Calculated properties

Ga3Al5P7As in R3m, No. 160 / HSE06 / a-axis lattice constant: 3.881 Å / c: 76.07 Å / crystallographic density D_x: 3.192 g/cc / average nearest-neighbor distance: 2.370 Å / shortest Ga nearest-neighbour distance: 2.369 Å / longest Ga–neighbour distance in the first coordination sphere: 2.374 Å
LaSc3Co4Ge2Si2 in I4mm, No. 107 / r2SCAN / a-axis lattice constant: 5.450 Å / c: 13.71 Å / crystallographic density D_x: 5.796 g/cc / average nearest-neighbor distance: 2.477 Å / shortest Si nearest-neighbour distance: 2.296 Å / longest Si–neighbour distance in the first coordination sphere: 2.323 Å
strontium scandium gold oxide (Sr2ScAuO6) in Fm-3m, No. 225 / r2SCAN / a-axis lattice constant: 8.050 Å / crystallographic density D_x: 6.533 g/cc / average nearest-neighbor distance: 2.157 Å
lead ruthenium sulfide (PbRu2S6) in P-31m, No. 162, P = 2 GPa / r2SCAN / a-axis lattice constant: 6.522 Å / c: 4.508 Å / crystallographic density D_x: 6.017 g/cc / average nearest-neighbor distance: 2.407 Å / shortest Ru nearest-neighbour distance: 2.360 Å / longest Ru–neighbour distance in the first coordination sphere: 2.360 Å
ScIr2Ga4 intermetallic in R-3m, No. 166 / r2SCAN / a-axis lattice constant: 4.317 Å / c: 20.85 Å / crystallographic density D_x: 10.48 g/cc / average nearest-neighbor distance: 2.557 Å
calcium tantalum oxide (Ca2TaO3) in Immm, No. 71 / r2SCAN / a-axis lattice constant: 3.122 Å / b lattice parameter: 4.608 Å / c: 10.26 Å / crystallographic density D_x: 6.952 g/cc / average nearest-neighbor distance: 2.287 Å / shortest Ca nearest-neighbour distance: 2.302 Å
mercury tantalum oxide (HgTa2O6) in P42/mnm, No. 136, (001) biaxial strain, ε = -3% / HSE06 / a-axis lattice constant: 4.748 Å / c: 9.862 Å / crystallographic density D_x: 9.836 g/cc / average nearest-neighbor distance: 1.980 Å / shortest Ta nearest-neighbour distance: 1.931 Å / longest Ta–neighbour distance in the first coordination sphere: 2.032 Å
strontium tantalum oxide (Sr2Ta2O7) in Cmcm, No. 63 / r2SCAN / a-axis lattice constant: 3.964 Å / b lattice parameter: 27.37 Å / c: 5.713 Å / crystallographic density D_x: 6.956 g/cc / average nearest-neighbor distance: 2.046 Å; vs experiment: a = 3.938, b = 27.199, c = 5.693 Å (on the paper's own axes)
PrNi5 in P6/mmm, +2.4% biaxial strain in the (0001) plane / PBEsol / a-axis lattice constant: 4.902 Å / c: 3.873 Å / crystallographic density D_x: 8.950 g/cc / average nearest-neighbor distance: 2.470 Å / shortest Pr nearest-neighbour distance: 2.830 Å / longest Pr–neighbour distance in the first coordination sphere: 3.124 Å; vs experiment: unstrained PrNi5 (CaCu5 type, P6/mmm): density = 8.55 g/cm³ (X-ray density from lattice constants); unstrained PrNi5 (P6/mmm): a = 4.957 Å
Mn3Fe3PdNi intermetallic in Cmcm, No. 63, P = 1.5 GPa / PBEsol / a-axis lattice constant: 8.015 Å / b lattice parameter: 8.064 Å / c: 5.822 Å / crystallographic density D_x: 8.782 g/cc / average nearest-neighbor distance: 2.451 Å / shortest Ni nearest-neighbour distance: 2.419 Å
CaMgPH in P63mc, No. 186 / r2SCAN / a-axis lattice constant: 4.192 Å / c: 9.804 Å / crystallographic density D_x: 2.144 g/cc / average nearest-neighbor distance: 2.188 Å
BaIr2B2 in I4/mmm / r2SCAN / a-axis lattice constant: 3.943 Å / c: 11.45 Å / crystallographic density D_x: 10.13 g/cc / average nearest-neighbor distance: 2.391 Å; vs experiment: a = 3.935 Å
Ta2W3C2N3 in Amm2, No. 38, (010) biaxial strain, ε = -1.5% / r2SCAN / a-axis lattice constant: 2.810 Å / b lattice parameter: 2.950 Å / c: 24.96 Å / crystallographic density D_x: 15.72 g/cc / average nearest-neighbor distance: 2.176 Å / shortest N nearest-neighbour distance: 2.161 Å
lead tin titanium oxide (Pb2SnTiO6) in Fm-3m, No. 225 / r2SCAN / a-axis lattice constant: 8.021 Å / crystallographic density D_x: 8.713 g/cc / average nearest-neighbor distance: 2.145 Å / shortest O nearest-neighbour distance: 1.961 Å / longest O–neighbour distance in the first coordination sphere: 2.050 Å
MgCl2, sheet / HSE06 / a-axis lattice constant: 3.640 Å / average nearest-neighbor distance: 2.504 Å / thickness between the outermost atoms: 2.722 Å / shortest Cl nearest-neighbour distance: 2.504 Å / longest Cl–neighbour distance in the first coordination sphere: 2.504 Å
WSe3O12 in C2, No. 5, -2% strain applied along the [001] axis / HSE06 / a-axis lattice constant: 9.575 Å / b lattice parameter: 7.951 Å / c: 4.479 Å / crystallographic density D_x: 6.744 g/cc / average nearest-neighbor distance: 1.777 Å / shortest O nearest-neighbour distance: 1.726 Å
Gd3Si2P4 in C2/c, No. 15 / PBE+U / a-axis lattice constant: 12.14 Å / b lattice parameter: 10.97 Å / c: 5.831 Å / angle β between the conventional lattice vectors a and c: 92.00 deg
Si2H2Cl4 in P21/c, No. 14 / r2SCAN+rVV10 / a-axis lattice constant: 6.992 Å / b lattice parameter: 6.459 Å / c: 8.309 Å / crystallographic density D_x: 1.838 g/cc / average nearest-neighbor distance: 1.763 Å / angle β between the conventional lattice vectors a and c: 105.6 deg
In3Al2N2P3 in R3m, No. 160, (0001) biaxial strain, ε = -2% / r2SCAN / a-axis lattice constant: 3.714 Å / c: 46.98 Å / crystallographic density D_x: 4.609 g/cc / average nearest-neighbor distance: 2.202 Å / shortest In nearest-neighbour distance: 2.157 Å / longest In–neighbour distance in the first coordination sphere: 2.552 Å
hafnium nickel silicide (HfNi2Si2) in I4/mmm, No. 139 / r2SCAN / a-axis lattice constant: 3.722 Å / c: 9.607 Å / crystallographic density D_x: 8.784 g/cc / average nearest-neighbor distance: 2.370 Å / shortest Si nearest-neighbour distance: 2.244 Å / longest Si–neighbour distance in the first coordination sphere: 2.295 Å
LaY2Co4Ga2 intermetallic in C2/m, No. 12, +1.5% strain applied along the [001] axis / r2SCAN / a-axis lattice constant: 10.21 Å / b lattice parameter: 4.169 Å / c: 8.124 Å / crystallographic density D_x: 6.781 g/cc / average nearest-neighbor distance: 2.558 Å / shortest La nearest-neighbour distance: 2.679 Å
Fe3Ni in Cmmm / PBEsol / a-axis lattice constant: 2.853 Å / b lattice parameter: 3.892 Å / c: 7.829 Å / crystallographic density D_x: 8.641 g/cc / average nearest-neighbor distance: 2.409 Å
V8CrMo3 intermetallic in C2/m, No. 12, (100) biaxial strain, ε = +1% / r2SCAN / a-axis lattice constant: 8.657 Å / b lattice parameter: 6.099 Å / c: 6.645 Å / crystallographic density D_x: 7.503 g/cc / average nearest-neighbor distance: 2.562 Å / shortest V nearest-neighbour distance: 2.534 Å
ferroelectric orthorhombic ZrO2 / PBEsol / a-axis lattice constant: 5.258 Å / b lattice parameter: 5.054 Å / c: 5.073 Å / crystallographic density D_x: 6.070 g/cc / average nearest-neighbor distance: 2.068 Å / smallest separation between any zirconium atom and another atom: 2.037 Å; vs experiment: a = 5.26, b = 5.068, c = 5.077 Å (diffraction, on the paper's own axes); ZrO2 (monoclinic, P21/c): density = 5.82 g/cm³
titanium oxide (TiO2) in P63/mmc, No. 194, P = 6 GPa / PBEsol / a-axis lattice constant: 5.797 Å / c: 9.436 Å / crystallographic density D_x: 1.932 g/cc / average nearest-neighbor distance: 1.773 Å / shortest O nearest-neighbour distance: 1.773 Å / longest O–neighbour distance in the first coordination sphere: 1.773 Å; vs experiment: TiO2 (rutile, P42/mnm) at ambient pressure: density = 4.26 g/cm³ (white pigment)
Pb5S2SeTe2 in I4mm, No. 107, (110) biaxial strain, ε = +0.8% / r2SCAN / a-axis lattice constant: 4.433 Å / c: 32.23 Å / crystallographic density D_x: 7.521 g/cc / average nearest-neighbor distance: 2.937 Å / shortest Se nearest-neighbour distance: 2.860 Å / longest Se–neighbour distance in the first coordination sphere: 3.151 Å
V2Pt3Zn intermetallic in P4/mmm, No. 123, (110) biaxial strain, ε = -0.8% / r2SCAN / a-axis lattice constant: 2.731 Å / c: 11.27 Å / crystallographic density D_x: 14.87 g/cc / average nearest-neighbor distance: 2.666 Å / shortest Zn nearest-neighbour distance: 2.692 Å / longest Zn–neighbour distance in the first coordination sphere: 2.731 Å
SrPbCuO2F2 in Cmcm, No. 63 / r2SCAN / a-axis lattice constant: 5.618 Å / b lattice parameter: 13.10 Å / c: 5.604 Å / crystallographic density D_x: 6.897 g/cc / average nearest-neighbor distance: 2.265 Å
CoNi3 intermetallic in P-6m2, No. 187, (0001) biaxial strain, ε = +0.5% / r2SCAN / a-axis lattice constant: 2.473 Å / c: 8.048 Å / crystallographic density D_x: 9.159 g/cc / average nearest-neighbor distance: 2.460 Å / shortest Ni nearest-neighbour distance: 2.456 Å / longest Ni–neighbour distance in the first coordination sphere: 2.478 Å
MnB4 in Pnnm, +2% biaxial strain in the (100) plane / PBEsol / a-axis lattice constant: 4.535 Å / b lattice parameter: 5.445 Å / c: 2.979 Å / crystallographic density D_x: 4.433 g/cc / average nearest-neighbor distance: 1.796 Å / shortest B nearest-neighbour distance: 1.738 Å; vs experiment: unstrained MnB4 (monoclinic): density = 4.45 g/cm³ (theoretical density from lattice)
Sr3Rh7Cu2 intermetallic in R-3m, No. 166, P = 2.5 GPa / r2SCAN / a-axis lattice constant: 5.343 Å / c: 25.38 Å / crystallographic density D_x: 8.816 g/cc / average nearest-neighbor distance: 2.694 Å
C6H10S2 in P21/c, No. 14, (001) biaxial strain, ε = -1.5% / HSE06+D3 / a-axis lattice constant: 5.176 Å / b lattice parameter: 13.63 Å / c: 11.60 Å / crystallographic density D_x: 1.270 g/cc / average nearest-neighbor distance: 1.169 Å / shortest C nearest-neighbour distance: 1.082 Å